DFT results

Formula; Space group; Theory; Result; experiment
Na3O(NO2); Amm2; PBE; magnetic moment 0.00 μB/atom; -
GeNb2O6; C2/c; r2SCAN; magnetic moment 0.00 μB/atom; -
TiTaP; P-62m; PBE; magnetic moment 0.00 μB/atom; -
manganese iron fluoride (MnFeF4); I4_1md; HSE06; computed Eg 3.67 eV; -
VF3 (vanadium(III) fluoride); I4_132; r²SCAN+U; "highest magnetic moment on any atom 1.56 μB; spontaneous magnetization 0.30 T; energy of the lowest non-ferromagnetic order relative to the ferromagnetic state 1 meV per magnetic atom"; -
Hg3TcO6; P-1; r²SCAN+rVV10; magnetic moment 0.00 μB/atom; -
rubidium lithium chromium oxide (RbLiCrO4); P31c; r²SCAN+U; cell volume per atom 16.4 Å³ per atom; RbLiCrO4 (P63): volume = 16.89 Å³/atom (diffraction)
intermetallic MgNi; Pm-3m; r2SCAN; "shear modulus of elasticity 51 GPa; Young modulus 131 GPa"; -
barium strontium antimonide (Ba2SrSb2); Pnma; r2SCAN; ΔEf -1.27 eV atom⁻¹; -
intermetallic CeRu2Al2; P-3m1; r2SCAN; "crystallographic density Dx 7.34 g/cm³; atomisation energy per atom 5.18 eV atom⁻¹; electronic density of states at the Fermi level N(EF) 0.308 per eV per atom"; -
Li4ZnBeO4; C2; r2SCAN; "crystallographic density Dx 3.05 g/cm³; atomisation energy per atom 4.35 eV atom⁻¹"; -
VSbO4 (vanadium antimonate); Cmmm; r²SCAN+U; ΔEf -2.07 eV atom⁻¹; -